BaZnTe₂O₇ in #40, self-trapped electron by r²SCAN -> energy gain upon self-trapping 0.60 eV, depth of the level below the bottom of the conduction band 1.97 eV, lattice distortion energy 1.37 eV, barrier height for site-to-site hopping 0.29 eV
BaNb₇O₉ in #123, (100) face, Nb₅O₄-terminated, with BaNb₂O₅ beneath by r²SCAN -> work function φ 3.09 eV
Cu₂CdGeTe₂S₂ in #5, S-on-Te antisite defect, growth conditions giving the lowest defect formation energy by r2SCAN with HSE06 band edges -> energy of formation for net charge 0 with the electron chemical potential at the VBM 0.17 eV, energy of formation for net charge -1 with the electron chemical potential at the VBM 1.68 eV, energy of formation for net charge -2 with the electron chemical potential at the VBM 2.81 eV
K₃AlP₂ in #2, P monovacancy, site multiplicity 2, Wyckoff letter i, coordinates 0.41, 0.41, 0.96 by DD-RSH-CAM (remark: further charges may be stable) -> triple donor level (+3/+2) above Ev 0.58 eV, triple donor level (+3/+2) below Ec 1.33 eV, double donor level (+2/+1) above Ev 1.06 eV, double donor level (+2/+1) below Ec 0.85 eV, donor level (+1/0) above Ev 1.86 eV, donor level (+1/0) below Ec 0.04 eV
La₃CuSnS₇ in #173, (11-20) face, La-terminated, with La and 2 S beneath, from the bulk band edges by r²SCAN -> ionization potential 3.95 eV
MgGa₂F₆ in #15, (11-1) face, terminated by F (out of MgF), with Mg (out of MgF) and 3 F beneath, from the bulk band edges by HSE06 -> ionization potential 8.74 eV
Ca₂(O₂)F₂ in #12, (001) face, F-terminated, with Ca beneath, from the bulk band edges by r²SCAN -> ionization potential 5.51 eV
AgPdZr₂F₁₁ in #12, (11-1) face, F-terminated, with AgF and F beneath and, on the other side, F-terminated, with F beneath by r²SCAN -> surface energy γ̄ (mean of top and bottom surfaces) 0.48 J/m2, energy of the lowest unoccupied surface state below the CBM 0.77 eV, azimuthally averaged mean surface stress (tensile > 0) 0.4 N/m
SrGeS₃ in #12, (11-1) face, S-terminated, with S and GeS beneath, from the bulk band edges by HSE06 -> E_vac − E_CBM 3.51 eV
BaCdCoF₆ in #163 by r2SCAN+U -> computed direct band gap 3.53 eV
bcc Ta, diffusion of the Co_Ta-V_Ta complex by r²SCAN -> migration energy (Em) for three-dimensional transport 1.65 eV, max. ETS over solute jumps 1.65 eV, activation energy of diffusion 4.33 eV, vacancy formation energy 3.05 eV, binding energy of the solute-vacancy pair (positive when bound) 0.36 eV
ScMnGe in #189, (11-21) face, MnGe-terminated, with Sc beneath by r²SCAN -> work function φ 3.83 eV
CoNi₇Si₈ in #2, (01-1) face, Ni-terminated, with Si, Si and Ni beneath by r²SCAN -> work function φ 4.76 eV
CuP₂O₆ in #15 by r²SCAN -> mean atomic volume 11.9 A^3/atom; vs experiment: volume 11.86 Å³/atom (diffraction)
K₂Mn₂C₁₂O₁₂·2H₂O in #14, neutral K monovacancy, K-rich conditions by r2SCAN+rVV10 -> formation energy 3.77 eV
4H-SiC, Sc-for-Si substitution complexed with a P-for-Si substitution by HSE06 -> net spin magnetic moment ms at defect charge +1 1 Bohr magnetons, net spin magnetic moment ms at defect charge 0 0 Bohr magnetons